At the HSE06 level, ScGa3O6 (space group P-6m2) shows a calculated band gap of 3.80 eV. According to rev-vdW-DF2, N (space group Immm) (at 4.5 GPa) has a volume per atom of 14.2 Å³ per atom. According to HSE06, ilmenite-type MgSnO3 (space group R-3) has a calculated band gap of 4.48 eV. When MgSnO3 (phase not stated) is measured, the optical gap is 3.38 eV (film, direct allowed, spray-deposited from 1:1 Mg:Sn solution, annealed at 500 C, Tauc plot). At the PET-OMat-S (machine-learned potential) level, Mg2MoO8Sc2W (space group C2/m) (remark: not the ground state; doubtful: it relaxed to a cell whose proportions differ from the given one's by over 8%) shows a lowest zone-center optical phonon frequency (negative if imaginary) of 115.4 cm-1. According to r2SCAN, low quartz (O2Si) has a G_Hill of 44.62 GPa, a Young's modulus (Voigt–Reuss–Hill average) of 96.98 GPa, an energy difference ΔE with respect to the P41212 phase of -6.19 meV/atom, a ν_VRH of 0.087 and a longitudinal sound velocity v_l (polycrystalline) of 6.123 km s⁻¹. Experimentally, it has a shear modulus of 44.3 GPa (295 K, Voigt-Reuss-Hill average of measured elastic constants), a Young's modulus of 76 GPa (quartz, single crystal, whisker, along whisker axis), a Poisson's ratio of 0.082 (trigonal, polycrystal, 293 K) and a longitudinal speed of sound of 5900 m/s (quartz). According to DD-r²SCANH, O7Sb4 (space group P-1) has a calculated direct band gap of 4.502 eV. At the non-SCC DFTB (tight binding) level, CSi (space group P3m1) (+3% uniaxial strain along [11-20], other dimensions held) (remark: without LO-TO splitting) shows a highest phonon wavenumber at q = 0 (without LO–TO splitting) of 783 cm-1. As measured, unstrained CSi (3-layer polytype, F-43m) has a highest zone-centre phonon of 795 cm⁻¹ (Raman). At the HSE12s level, AuNO3 (space group R-3c) shows a calculated direct band gap of 1.860 eV.